MnCrV4O12 [P1, triclinic] / r2SCAN+U / phonon free energy at 50 K 72 meV/atom / phonon free energy at 100 K 71 meV/atom / phonon free energy at 200 K 61 meV/atom / phonon free energy at 298 K 45 meV/atom / phonon free energy at 600 K -41 meV/atom / phonon free energy at 1000 K -208 meV/atom
LiAuF4 [C2/c], holes / r2SCAN with spin–orbit coupling (remark: The holes are so heavy that they may hop rather than move in bands, which the calculation assumes) / absolute Seebeck coefficient S(T = 300 K) at doping level N = 1e+18 cm⁻³ 779 uV/K / absolute Seebeck coefficient S(T = 300 K) at doping level N = 1e+19 cm⁻³ 580 uV/K / absolute Seebeck coefficient S(T = 300 K) at doping level N = 1e+20 cm⁻³ 382 uV/K / absolute Seebeck coefficient S(T = 300 K) at doping level N = 1e+21 cm⁻³ 188 uV/K
AlSb [F-43m] / r2SCAN+rVV10 / per-axis rms displacement of Al atoms from equilibrium at 298 K 0.104 Å / per-axis rms displacement of Sb atoms from equilibrium at 298 K 0.097 Å
Heusler Ni2HfGa / r2SCAN meta-GGA / ZPE-induced relative change in equilibrium volume 0.39 % of volume / mean atomic volume Vat (T = 300 K) 13.83 Å³ per atom / density at 300 K 10.98 g/cc / static bulk modulus 176 GPa / bulk modulus B at 0 K 174 GPa / bulk modulus B at 300 K 168 GPa [observed: volume 13.81 Å³/atom (diffraction)]
CaPdIn2 [Cmcm] / r2SCAN meta-GGA / ħω_ph at 50% of cumulative ρ(77 K) 10 meV
ilmenite-type CuVO3 [R-3, rhombohedral] / r2SCAN meta-GGA / mean on-site force constant Φii of Cu 86 N/m / mean on-site force constant Φii of V 429 N/m / mean on-site force constant Φii of O 204 N/m
BaYMgNbO6 [P1] / r2SCAN meta-GGA (remark: signs depend on the cell's orientation) / piezoelectric coefficient e31 0.21 C m⁻² / piezoelectric coefficient e32 -0.29 C m⁻² / piezoelectric coefficient e33 -1.09 C m⁻² / piezoelectric coefficient e34 0.22 C m⁻² / piezoelectric coefficient e35 -0.05 C m⁻² / piezoelectric coefficient e36 -0.07 C m⁻²
ilmenite-type manganese metastannate [R-3, rhombohedral], at 300 K / r2SCAN+U / lattice thermal conductivity (κl) along [100] 9.3 W/m·K / LTC along the b-axis 9.3 W/m·K / κph ∥ c 6.9 W/m·K
RbLaMo2O8 [P4/nnc, tetragonal] / r2SCAN meta-GGA / energy above the ground-state hull 0.0 meV/atom / E_coh per atom 5.86 eV per atom / volumetric mass density 4.59 g/cc
Cu2MgO4 [I4_1/amd, tetragonal], at 300 K / r2SCAN meta-GGA / 50% quantile of the κL-weighted phonon frequency distribution 96 cm⁻¹ / 90% quantile of the κL-weighted phonon frequency distribution 246 cm⁻¹
Cu3NbSe2S2 [Cmm2] / r2SCAN meta-GGA / ion-clamped dielectric constant 6.56 / ionic dielectric constant 0.29 / optical index n 2.56 / birefringence δ 0.036 / sub-bandgap reflectance 0.192 / αe 26.8 Å³ per formula unit
ordered MgTe0.2Se0.8 [P3m1, trigonal] / r2SCAN+rVV10 and r2SCAN / elastic stiffness C11 70.7 GPa / elastic stiffness C12 39.6 GPa / elastic stiffness C13 33.8 GPa / elastic stiffness C33 72.8 GPa / elastic stiffness C44 13.9 GPa / elastic stiffness C14 -0.6 GPa
Sr4PBr5 [C2/m, monoclinic] / r2SCAN+rVV10 / phonon free energy at 50 K 20 meV/atom / phonon free energy at 100 K 12 meV/atom / phonon free energy at 200 K -16 meV/atom / phonon free energy at 298 K -56 meV/atom / phonon free energy at 600 K -224 meV/atom / phonon free energy at 1000 K -506 meV/atom
L12 Pd3Sn [Pm-3m], Sn 3d core level, reference: white tin, in space group 141 / r2SCAN meta-GGA / BE relative to EF 485.16 eV / XPS binding energy shift 0.26 eV / initial-state core-level shift -0.13 eV / final-state contribution to the core-level shift 0.39 eV
BaHf(BO3)2 [R-3c, rhombohedral], at 300 K / r2SCAN meta-GGA / a-axis lattice thermal conductivity of a single 100 nm grain 2.1 W/m·K / b-axis κph within one 100 nm crystallite 2.1 W/m·K / lattice thermal conductivity κL of an individual 100 nm crystallite along the c axis 1.2 W/m·K
C4H10CdCl4F6N2 [C2/c, monoclinic] / r2SCAN+rVV10 / phonon free energy at 50 K 174 meV/atom / phonon free energy at 100 K 172 meV/atom / phonon free energy at 200 K 161 meV/atom / phonon free energy at 298 K 145 meV/atom / phonon free energy at 600 K 71 meV/atom / phonon free energy at 1000 K -67 meV/atom
aluminium oxyfluoride [Pnma, orthorhombic] / r2SCAN meta-GGA / Fröhlich coupling constant α for electrons 2.31 / electron-polaron binding energy Eb 201 meV / e⁻ polaron eff. mass 0.73 m_0 / Fröhlich coupling constant α for holes 6.57 / averaged LO-phonon energy ELO 84 meV
barium cuprate [Cmcm, orthorhombic] / r2SCAN and HSE06 / highest infrared-active longitudinal optical mode frequency 546 cm⁻¹
KSmF4 [Pnma, orthorhombic], at 600 K / r2SCAN meta-GGA / phonon thermal conductivity 1.6 W/m·K / isotopically pure lattice thermal conductivity 1.6 W/m·K / lattice thermal conductivity at a grain size of 100 nm 1.4 W/m·K / thermal diffusivity of the lattice 0.58 mm²/s / ρc_v 2.76 MJ/(m³ K) / heat-capacity-weighted mean anharmonic linewidth relative to frequency (%) 7.1
La3Ta2N6 [I4/mmm, tetragonal] / PBEsol with spin–orbit coupling / resistivity ρ at 300 K 77.0 μΩ cm
MnZrSe3 [P21/m], at 600 K / r2SCAN+rVV10 / cubic anharmonicity of the forces at classical thermal amplitudes as a percentage of the harmonic term 28 / 4ph percentage of the scattering rate of heat-carrying modes 23 / tunnelling contribution as a percentage of thermal conductivity 27
Sr3AcMn2O8 [Amm2] / r2SCAN+U / mean on-site force constant Φii of Sr 119 N/m / mean on-site force constant Φii of Mn 365 N/m / mean on-site force constant Φii of Ac 191 N/m / mean on-site force constant Φii of O 127 N/m
ZnAl2Se2S2 [C2], electrons / HSE06 with spin–orbit coupling / absolute Seebeck coefficient S(T = 300 K) at doping level N = 1e+18 cm⁻³ -339 uV/K / absolute Seebeck coefficient S(T = 300 K) at doping level N = 1e+19 cm⁻³ -158 uV/K / absolute Seebeck coefficient S(T = 300 K) at doping level N = 1e+20 cm⁻³ -55 uV/K
orthorhombic barium titanium oxide, electrons as charge carriers / r2SCAN with spin–orbit coupling / peak τ-scaled power factor σS²/τ at 300 K 17 ×10¹⁰ W/(m K² s) / peak τ-scaled power factor σS²/τ at 600 K 47 ×10¹⁰ W/(m K² s) / peak τ-scaled power factor σS²/τ at 900 K 76 ×10¹⁰ W/(m K² s)